compound  space group  case  theory  remark  result  measured
AuAg2Sn  Amm2  -  r²SCAN+rVV10  -  density of states within about 0.2 eV of the Fermi energy 0.264 states/eV per atom  -
rhombohedral MnCdO₂  R3̄m, rhombohedral  -  SevenNet-l3i5 (machine-learned potential)  -  average volume per atom 13 Å^3/atom  -
tetragonal AlBP₂  P4̄m2, tetragonal  -  PBEsol  doubtful  average ε_∞ 10.29; orientationally averaged refractive index in the long-wavelength limit 3.207  -
tetragonal potassium tetrafluoroscandate  I4̄m2, tetragonal  -  PBE  -  ΔH_f -3.5 eV per atom  -
α-tungsten semicarbide  P3̄m1, trigonal  (0001) biaxial strain, ε = +0.8%  r2SCAN  -  average volume per atom 13 Å^3/atom  -
tetragonal bismuth oxytelluride  I4/mmm, tetragonal  -  MACE-MPA-0 (machine-learned potential)  -  ΔH_f -1.0 eV per atom  -
hexagonal Ni₄FeLa  P6̄m2, hexagonal  (0001) biaxial strain, ε = +0.75%  PBEsol  -  magnetic moment per atom 0.6 Bohr magnetons per atom  -
trigonal Al₃In₃N₂As₄  P3m1, trigonal  pressurized to 0.5 GPa  PBEsol  -  (V − V_0)/V_0 -0.650 %  -
anti-NiAs-type niobium mononitride  -  (0001) biaxial strain, ε = +1%  PBEsol  -  out-of-plane strain normal to (0001) -0.541 %  -
monoclinic SrC₂N₂S₂  C2/c, monoclinic  -  PET-OMAD-S (machine-learned potential)  -  average volume per atom 19 Å^3/atom  volume = 19.12 Å³/atom (diffraction)
SnSi  Pmma  -2% biaxial strain in the (010) plane  PBEsol  -  calculated band gap 0.0 eV  -
orthorhombic AlGaP₂  Pmn2₁, orthorhombic  -  r2SCAN  -  ΔH_f -0.6 eV per atom  -
Mg2AgCd  Fm-3m  at 8 GPa  r2SCAN  -  average volume per atom 17 Å^3/atom  -
MnZn  Pm-3m  -  LDA  -  magnetic moment per atom 1.3 Bohr magnetons per atom  -
PtNiSi2  Pmc21  +3.6% uniaxial strain along [010]  vdW-DF-cx  -  calculated band gap 0.0 eV  -
orthorhombic TaBiSr₂O₆  Amm2, orthorhombic  shear strain of +3% between the [001] and [100] directions  PBEsol  -  strain energy 0.344 meV per atom; shear stress τ 0.239 GPa  -
Sc2Hg3Sb4  P-43m  at 1 GPa  HSE06  -  calculated band gap 0.9 eV  -
hexagonal Fe₃Mn₃Ge₂  P6̄m2, hexagonal  -3% axial strain in the [0001] direction  CHGNet 0.3.0 (machine-learned potential)  -  strain energy 3.285 meV per atom; axial stress under uniaxial loading (tensile positive) -2.936 GPa  -
cubic Pd₂CoFe  Fm3̄m, cubic  with the lattice vectors of FeCoMn₂  PET-OMat-S (machine-learned potential)  -  c11 333.2 GPa; c12 464.9 GPa; c44 239.7 GPa  -
SrInSn  P63/mmc  -  PBEsol+D3(BJ)  -  calculated band gap 0.0 eV  -
cubic Ca₃NCl₃  Pm3̄m, cubic  pressurized to 0.5 GPa  HSE06@PBE  -  calculated band gap 2.8 eV  -
trigonal Al₂YN₃  P3m1, trigonal  -  r2SCAN  -  lowest zone-centre optic mode frequency (negative when imaginary) 81.53 cm^-1; average ε_∞ 5.514  -
VWC  P3m1  -  PBE  -  density of states within about 0.2 eV of the Fermi energy 0.475 states/eV per atom; ⟨v_F⟩ 4.862 10⁵ m/s  -
1T-hafnium diselenide  -  -  rev-vdW-DF2  without LO-TO splitting  highest-frequency Γ mode without LO–TO splitting 215 cm^-1  -
ZrPtGe  F-43m  at 4 GPa  GW (G₀W₀@PBE)  -  calculated direct gap E_g,dir 2.589 eV  -
trigonal MoWSe₄  P3̄m1, trigonal  (0001) biaxial strain, ε = +1.5%  PBE+D3(BJ)  -  lattice constant a 3.325 Å; c 25.34 Å; ρ_calc 8.153 g/cc; average nearest-neighbor distance 2.539 Å; shortest center-to-vertex distance in the W coordination polyhedron 2.543 Å; largest W–ligand distance in the first coordination shell 2.543 Å  -
orthorhombic Cr₂ThB₆  Immm, orthorhombic  -  MS2  -  density of states within about 0.2 eV of the Fermi energy 0.313 states/eV per atom  -
tetragonal MnNbC  I4̄m2, tetragonal  -  PET-OMat-S (machine-learned potential)  -  shear modulus (VRH average) 54.44 GPa; E_VRH 143.6 GPa; c11 323.5 GPa; c12 111.2 GPa; c13 72.76 GPa; c33 142.2 GPa  -
cubic lead titanium oxide  Pm3̄m, cubic  relaxed from Pmmm  B3LYP  -  calculated band gap 3.1 eV  -
W2NbCrN4  P3m1  +1% biaxial strain in the (0001) plane  PBEsol  -  average volume per atom 10 Å^3/atom  -
orthorhombic zirconium titanate  Cmmm, orthorhombic  (001) biaxial strain, ε = +1%  rigid-ion Morse (force field)  -  average volume per atom 12 Å^3/atom  -
T1-phase NaNbO3  Cmcm  on the lattice of AgNbO3  PBEsol  -  average nearest-neighbor distance 2.080 Å; avg. 1NN shell distance (Na site) 2.610 Å  -